[MEAM (force field)] rock-salt titanium mononitride [Fm3̄m], under 9 GPa pressure: average volume per atom = 9 Å³/atom [experiment: TiN (Fm-3m) at ambient pressure: volume 9.49 Å³/atom (diffraction)]
[GGA-PBE] C₃Hf₂NTi₂ [R3m], under 6 GPa pressure: a-axis length = 3.152 Å, cell parameter along the c axis = 30.64 Å, density = 9.502 g/cc, average nearest-neighbor distance ⟨dNN⟩ = 2.198 Å, shortest bond length from N to its first coordination sphere = 2.228 Å, distance from N to its farthest first-shell neighbor = 2.249 Å
[PET-OMAD-S (machine-learned potential)] In6P3As2Sb [P-4m2]: frequency of the lowest Γ-point optical mode (negative values denote imaginary frequencies) = 34.59 cm-1
[GGA-PBEsol] SnGeSiN4 [Pm], +1% uniaxial strain along [100], other dimensions held (remark: doubtful): directional harmonic mean hole mass ⟨1/mh*⟩⁻¹ = 2.872 m0
[SevenNet-l3i5 (machine-learned potential)] BrCl₅K₂Os [I4mm], +1.5% (001) biaxial strain: strain energy Es = 0.436 meV atom⁻¹, mean biaxial stress (tension positive) = 0.160 GPa
[MACE-MPA-0 (machine-learned potential)] ordered Hf₀.₂₅Zr₀.₇₅O₂ [P4̄m2], under +2.25% shear between [001] and [110]: strain energy Es = -1.232 meV atom⁻¹, shearing stress = -0.221 GPa
[HSE06@PBE] ordered Mg₀.₅Cd₀.₅Se [P6₃mc]: calculated band gap = 2.1 eV
[GGA-PBEsol] vanadium disulfide (VS₂), free-standing 2D crystal, under an in-plane biaxial strain of -1.2%: workfunction = 5.5 eV